- GaAlIn2Sb4 [Cm]: HISS+SOC atomic volume 31.4 Å³ per atom
- CsO3Cl [R3m, No. 160]: HSE06 atomic volume 20.6 Å³ per atom [measured: volume 19.67 Å³/atom (298 K, diffraction)]
- PdSeO3 (palladium selenite) [P2_1/m, No. 11]: r2SCAN+rVV10 atomic volume 15.0 Å³ per atom [measured: volume 15.14 Å³/atom (193 K, diffraction)]
- Pd2W [Immm, No. 71]: optB88-vdW atomic volume 15.1 Å³ per atom
- AlAgZr2 [Cmmm, No. 65]: HSE06 atomic volume 19.4 Å³ per atom
- TaFeTe3 [P2_1/m, No. 11]: r2SCAN+D3(BJ) atomic volume 25.9 Å³ per atom [measured: TaFeTe3 (P21): volume 25.28 Å³/atom (diffraction)]
- ScK2SbTe3S [Pm, No. 6], -2.4% strain applied along the [001] axis: r2SCAN atomic volume 31.7 Å³ per atom
- BaAl2O4 (barium aluminate) [C2, No. 5], -3.6% strain applied along the [001] axis: PET-OMat-S (machine-learned potential) atomic volume 15.2 Å³ per atom [measured: unstrained BaAl2O4 (P6322): volume 14.82 Å³/atom (diffraction)]